At the r²SCAN level, ordered Sn0.5Ge0.5S2 (I-4) (+4.5% (100) biaxial strain, out-of-plane dimension fixed) shows a lowest q = 0 optical phonon frequency ν_opt (minus sign if imaginary) of 75.55 cm⁻¹.

At the LDA level, HfZr2N (C2) (remark: doubtful: it includes the strain energy of another functional's geometry) shows a heat of formation of -1.1 eV atom⁻¹.

According to PET-OMAD-S (machine-learned potential), MgCu2Se2 (R-3m) has a heat of formation of -0.5 eV atom⁻¹.

At the SCAN+rVV10 level, α-tin monosulfide shows a calculated band-gap energy of 1.1 eV. Experimentally, it has a band gap of 1.1 eV (herzenbergite, indirect).

According to GGA-PBEsol, Ba4MgAl (P4/mmm) has a lowest q = 0 optical phonon frequency ν_opt (minus sign if imaginary) of 28.80 cm⁻¹.

At the rVV10 level, SnSb4Se7 (P-3m1) (remark: without LO-TO splitting) shows a highest optical phonon frequency at Γ of 190 cm⁻¹.

According to HSE, Sc2TaNbGe2 (P-4m2) has a heat of formation of -0.7 eV atom⁻¹.

According to rVV10, PdSe2I6 (P-1) (at 4 gigapascals) has a lowest q = 0 optical phonon frequency ν_opt (minus sign if imaginary) of 36.83 cm⁻¹.

According to GGA-PBEsol, Al7P2As2Sb3 (R3m) has a directionally averaged hole effective mass (harmonic mean) of 0.275 m₀, a G_VRH of 35.05 GPa, a polycrystalline Young's modulus (Hill) of 89.16 GPa, an elastic stiffness constant C11 of 117.2 GPa and an elastic stiffness constant C12 of 40.53 GPa.

According to GGA-PBEsol, TiW (Imma) has a DOS within ~0.2 eV of E_F of 1.155 states/eV per atom, an average Fermi velocity of 3.535 10⁵ m/s, a polarization-averaged intraband plasma energy of 5.425 eV and a direction-averaged ρλ of 7.305 10⁻¹⁶ Ω m².

According to r²SCAN, Ba3Sn2O7 (Cmmm) has a volume per atom of 16 Å3/atom.

At the GGA-PBEsol level, trigonal barium disilicide (-1.5% (10-10) biaxial strain) (remark: without LO-TO splitting) shows a highest optical phonon frequency at Γ of 431 cm⁻¹. Measurements on BaSi2 (orthorhombic, Pnma) find a highest zone-centre phonon of 486 cm⁻¹ (film, Raman microscopy).

At the revTPSS level, Zr2Se (P63/mmc) shows a DOS within ~0.2 eV of E_F of 0.517 states/eV per atom.

At the HSE level, Hg2SnPbP4 (I-4) shows a heat of formation of 0.1 eV atom⁻¹.

At the GGA-PBEsol level, ZrSnO4 (Cmmm) (at 4 gigapascals) (remark: without LO-TO splitting) shows a highest optical phonon frequency at Γ of 769 cm⁻¹.

At the HSE level, VIr (Pm-3m) shows a magnetization M of 1.0 μB/atom.

According to GGA-PBEsol, LiZnBO3 (P-1) has a G_VRH of 30.76 GPa, a polycrystalline Young's modulus (Hill) of 78.92 GPa, a polycrystalline Poisson's ratio ν (Hill average) of 0.283, an isotropic aggregate V_P of 5.272 km s⁻¹ and a transverse elastic wave velocity in the polycrystal of 2.901 km s⁻¹.

According to OFR2, scandium(III) telluride (R-3c) has a calculated band-gap energy of 0.5 eV.

At the GGA-PBEsol level, Ta2NbV2N5 (P3m1) shows a lowest q = 0 optical phonon frequency ν_opt (minus sign if imaginary) of 92.77 cm⁻¹.

According to GGA-PBEsol, Na3AgLi2Sb2 (P3m1) has a heat of formation of -0.4 eV atom⁻¹.

According to mBEEF, L12 PdCu3 (Pm-3m) has a DOS within ~0.2 eV of E_F of 0.373 states/eV per atom and an average Fermi velocity of 7.123 10⁵ m/s.

According to GLLB-SC, ordered Mg0.75Zn0.25O (Pm-3m) has a calculated smallest valence-to-conduction band gap at the same k-point of 5.344 eV.

According to evGW@r²SCAN, aluminum phosphide (P42/mnm) (cell parameters taken from AlAs) has a calculated smallest valence-to-conduction band gap at the same k-point of 3.043 eV. In the lab, unstrained AlP (F-43m) shows a smallest direct gap of 3.62 eV.

At the MS2 level, Sn4Pb2SiC (I-4) (remark: doubtful: it includes the strain energy of another functional's geometry) shows a heat of formation of 0.5 eV atom⁻¹.

At the r²SCAN level, Li2Ta3Nb3O16 (C2) shows a volume per atom of 11 Å3/atom.

At the r²SCAN level, orthorhombic perovskite yttrium indium oxide shows an ε(0) of 35. Experiment gives YInO3 (hexagonal, P63cm) a static permittivity of 10 (298 K, impedance analysis).

At the GGA-PBEsol level, corderoite (Hg3S2Cl2) shows a lowest q = 0 optical phonon frequency ν_opt (minus sign if imaginary) of 23.37 cm⁻¹, a Tr(κ_L)/3 at room temperature of 0.451 W/m-K and a direction-averaged lattice contribution to the thermal conductivity at room temperature with every element isotopically pure of 0.451 W/m-K.

According to GGA-PBEsol, NiIn2 (P4/mmm) has an elastic-constant Debye temperature T_D of 278.6 K.

At the PET-OMAD-S (machine-learned potential) level, ordered Mg0.5Hg0.5S (P-4m2) shows a volume per atom of 24 Å3/atom.

According to PET-OMat-S (machine-learned potential), Ti8Fe2ZnCd (I4/mmm) (-0.75% uniaxial strain parallel to [001]) has a lowest q = 0 optical phonon frequency ν_opt (minus sign if imaginary) of 102.4 cm⁻¹.

At the PET-MAD-S 1.6+D3(BJ) (machine-learned potential) level, Au2In2Se3S (Pm) shows a lowest q = 0 optical phonon frequency ν_opt (minus sign if imaginary) of 28.97 cm⁻¹.

At the GGA-PBEsol level, VMo2Co9 (P-3m1) shows a compression modulus of 288 GPa.